{"formula": "Pt2Al3", "sg": "P-3m1", "xc": "MACE-MPA-0 (machine-learned potential)", "formation energy from the elements [eV atom⁻¹]": -0.99, "observed": "formation enthalpy -475 kJ/mol (quoted from the de Boer and Pretorius compilations)"}
{"formula": "marcasite-type OsN2", "xc": "PBEsol+SOC", "remark": "doubtful: it includes the strain energy of another functional's geometry", "formation energy from the elements [eV atom⁻¹]": 0.31}
{"formula": "orthorhombic BaSrCa2Ag2", "sg": "Amm2", "case": "1:1 superlattice", "xc": "optPBE-vdW", "remark": "doubtful: it includes the strain energy of another functional's geometry", "formation energy from the elements [eV atom⁻¹]": -0.21}
{"formula": "orthorhombic VCrW6", "sg": "Pmmn", "case": "2:2 superlattice", "xc": "r2SCAN meta-GGA", "formation energy from the elements [eV atom⁻¹]": 0.02}
{"formula": "PdAg2Se", "sg": "Cmcm", "xc": "r2SCAN meta-GGA", "formation energy from the elements [eV atom⁻¹]": -0.16}
{"formula": "monoclinic BaSrCaMgCd2Sb2As2", "sg": "Cm", "case": "2:2 superlattice", "xc": "r2SCAN meta-GGA", "formation energy from the elements [eV atom⁻¹]": -0.94}
{"formula": "tetragonal Zr2Co", "sg": "I4/mmm", "xc": "DFT (PBEsol)", "formation energy from the elements [eV atom⁻¹]": -0.20, "observed": "Zr2Co (I4/mcm): formation enthalpy -79.19 kJ/mol, or -0.2736 eV/atom (298 K, direct synthesis calorimetry)"}
{"formula": "rhombohedral ZrMnZn3Cu", "sg": "R3m", "xc": "DFT (PBEsol)", "formation energy from the elements [eV atom⁻¹]": -0.14}
{"formula": "orthorhombic NbCrB3", "sg": "Amm2", "case": "1:1 superlattice", "xc": "r2SCAN meta-GGA", "remark": "doubtful: it includes the strain energy of another functional's geometry", "formation energy from the elements [eV atom⁻¹]": -0.53}
{"formula": "monoclinic TaAsP", "sg": "Cm", "xc": "PET-OMAD-S (machine-learned potential)", "formation energy from the elements [eV atom⁻¹]": -0.63}
{"formula": "hexagonal Ir4GaSn2Pb", "sg": "P-6m2", "case": "2:2 superlattice", "xc": "SCAN+rVV10", "formation energy from the elements [eV atom⁻¹]": -0.07}
{"formula": "tetragonal YGaGe2", "sg": "P4/mmm", "xc": "TM", "remark": "doubtful: it includes the strain energy of another functional's geometry", "formation energy from the elements [eV atom⁻¹]": -0.56}
{"formula": "orthorhombic Nb5V5Cr2", "sg": "Pmma", "case": "2:2 superlattice", "xc": "r2SCAN meta-GGA", "formation energy from the elements [eV atom⁻¹]": 0.10}
{"formula": "trigonal Ba3STe2", "sg": "P-3m1", "xc": "DFT-LDA", "remark": "doubtful: it includes the strain energy of another functional's geometry", "formation energy from the elements [eV atom⁻¹]": -1.90}
{"formula": "orthorhombic ZrSn", "sg": "Cmcm", "xc": "HSE06 hybrid DFT", "remark": "doubtful: it includes the strain energy of another functional's geometry", "formation energy from the elements [eV atom⁻¹]": -0.53}
{"formula": "trigonal ScAlTe2", "sg": "P-3m1", "case": "4:4 superlattice", "xc": "DFT (PBEsol)", "formation energy from the elements [eV atom⁻¹]": -0.70}